According to PBEsol, Ag9Cu3Sn4 [Pm] (-4.5% biaxial strain in the (010) plane, other dimensions held) (remark: doubtful) has an energy relative to the unstrained cell of 60.38 meV/atom.

At the PBEsol level, orthorhombic TaW$_3$ [Immm, #71] (+1.5% (100) biaxial strain) shows a density of states within about 0.2 eV of the Fermi level of 0.391 states/eV per atom, a mean Fermi velocity of 7.599 10⁵ m/s, an energy relative to the unstrained cell of 11.75 meV/atom and a mean in-plane stress, positive in tension of 7.668 GPa.

At the LDA level, BaSrLaNbO6 [Cm] (remark: doubtful: it includes the strain energy of another functional's geometry) shows a formation energy of -3.35 eV per atom.

Measurements on Rb2Sn2O3 (R-3m) find a volume of 23.07 Å³/atom (diffraction). At the SevenNet-l3i5+D3(BJ) (machine-learned potential) level, Rb2Sn2O3 [R-3m] shows a volume of 23.2 Å³ per atom.

According to HSE06, InAl3P4 [Amm2] (+2% biaxial strain in the (100) plane) has a calculated smallest direct gap of 2.048 eV.

According to vdW-DF2, tetragonal Mg$_2$Pt$_9$Ni [P4/mmm, #123] has a density of states within about 0.4 eV of the Fermi level of 0.959 states/eV per atom.

At the rVV10 level, triclinic WSn$_2$S$_4$Se$_2$ [P-1, #2] (ordered C2/m structure) shows a volume of 23.6 Å³ per atom.

According to optB86b-vdW, trigonal ReWS$_3$Se [P3m1, #156] has a density of states within about 0.4 eV of the Fermi level of 0.489 states/eV per atom, a spin polarisation near the Fermi level of 10.10 % and a largest spin moment on one atom of 0.325 μB.

According to HSE06+D3, C10H14O4Pt [P-1] (-1.6% biaxial strain in the (001) plane) (remark: doubtful) has a hole mass (harmonic mean over directions) of 1.954 m_e.

At the LDA level, trigonal CaMg$_2$Hf$_9$N$_3$ [P-3m1, #164] (remark: doubtful: it includes the strain energy of another functional's geometry) shows a formation energy of -0.79 eV per atom.

According to SevenNet-0 (machine-learned potential), MnRu2PtNi4 [P4/mmm] (on the lattice of MnCo2PtNi4) has a shear modulus (Hill average) of 86.86 GPa, a Young's modulus (Hill average) of 239.0 GPa, an elastic constant C11 of 459.6 GPa, an elastic constant C12 of 397.9 GPa, an elastic constant C13 of 260.6 GPa and an elastic constant C33 of 313.9 GPa.

At the optB88-vdW level, hexagonal AuBi [P6$_3$/mmc, #194] shows a density of states within about 0.2 eV of the Fermi level of 0.426 states/eV per atom.

At the PET-OMat-S (machine-learned potential) level, orthorhombic Nb$_2$TiVO$_8$ [Cmmm, #65] shows a shear modulus (Hill average) of 78.52 GPa, a Young's modulus (Hill average) of 206.9 GPa, a Poisson's ratio (Hill average) of 0.318, a longitudinal speed of sound in a polycrystal of 7.720 km/s, a transverse speed of sound in a polycrystal of 3.992 km/s and an elastic Debye temperature of 588.0 K.

According to r2SCAN, tetragonal PdAu$_4$Ag$_3$ [I4/mmm, #139] (-1.2% (001) biaxial strain) has a volume of 17.0 Å³ per atom.

At the DSH level, monoclinic CH$_8$AsN$_3$O$_4$ [P2$_1$/c, #14] (under 2 GPa) shows a calculated band gap of 8.09 eV.

According to RPA@r2SCAN, orthorhombic PbMg$_2$O$_3$ [Immm, #71] has a formation energy of -2.27 eV per atom.